Computed values

The (110) facet of In2SbBi in I-42d, No. 122 (4.7-Å-thick slab) was studied in SCAN, where its theoretical band gap equals 0.91 eV.

Within HSE06, Pt8PdCu2 in C2/m, No. 12 is found to have a theoretical band gap of 0.00 eV.

Within r2SCAN, Mg2Ga in R32, No. 155 is found to have a theoretical band gap of 0.00 eV.

Within HSE12s, a 2D sheet of WSSe in Pmma, No. 51 (4-layer) is found to have a theoretical band gap of 1.49 eV. In the lab, WSSe (P3m1) shows an optical gap of 1.84 eV (film, 1 layer, photoluminescence band centre).

The (110) facet of Y4AlSe2 in Cmcm, No. 63 (7.6-Å-thick slab) was studied in optPBE-vdW, where its theoretical band gap equals 0.00 eV.

The (110) facet of BaPt2Sb2 in C2/m, No. 12 (9.5-Å-thick slab) was studied in HSE06, where its theoretical band gap equals 0.00 eV. Experimentally, bulk BaPt2Sb2 (monoclinic variant of CaBe2Ge2 type, C2/m) has a band gap of 0 eV (a metal, no gap).

Within PBEsol, PtAu in P6_3/mmc, No. 194 is found to have a theoretical band gap of 0.00 eV. Experiment gives Au0.5Pt0.5 (alloy) a band gap of 0 eV (metallic, no gap).

The (10-10) facet of ScAgGa in P-62m, No. 189 (19.2-Å-thick slab) was studied in PBEsol, where its theoretical band gap equals 0.00 eV.

Mg3Sc3CuGe2 in P-62m, No. 189 was studied in vdW-DF-cx, where its theoretical band gap equals 0.00 eV.

The (100) surface of Tl2HgGeTe4 in I-42m (4.2 Å film) was studied in HISS, where its theoretical band gap equals 1.27 eV.

The (010) facet of WMo in Amm2, No. 38 (8.9-Å-thick slab) was studied in r2SCAN+SOC, where its theoretical band gap equals 0.00 eV.

Within HISS+SOC, the (001) facet of CsAgTeS3 in P2_1/c, No. 14 (8.2-Å-thick slab) is found to have a theoretical band gap of 3.40 eV. Experimentally, bulk CsAgTeS3 (β-KAgTeS3 type) has a band gap of 2.4 eV.